[r2SCAN+rVV10] KSb3O4Cl2 in Amm2: volume per atom = 17.9 Å³ per atom
[r2SCAN] HfSrN2 in P4/nmm: volume per atom = 16.6 Å³ per atom
[r2SCAN] Ta2TiC3 in Immm: volume per atom = 10.8 Å³ per atom
[r2SCAN] InSbO4 in P21/c, non-spin-polarized: volume per atom = 12.2 Å³ per atom
[r2SCAN] Pt4Ba3As4 in Immm: volume per atom = 23.9 Å³ per atom
[HSE06] wurtzite ZnO in P63mc: volume per atom = 11.9 Å³ per atom; vs experiment: volume 11.90 Å³/atom (298 K, diffraction)
[HSE06] CdMg5S6 in C2/m: volume per atom = 18.0 Å³ per atom
[r2SCAN] SnZr3 in Pm-3m: volume per atom = 22.3 Å³ per atom; vs experiment: SnZr3 (Pm-3n): volume 22.31 Å³/atom (diffraction)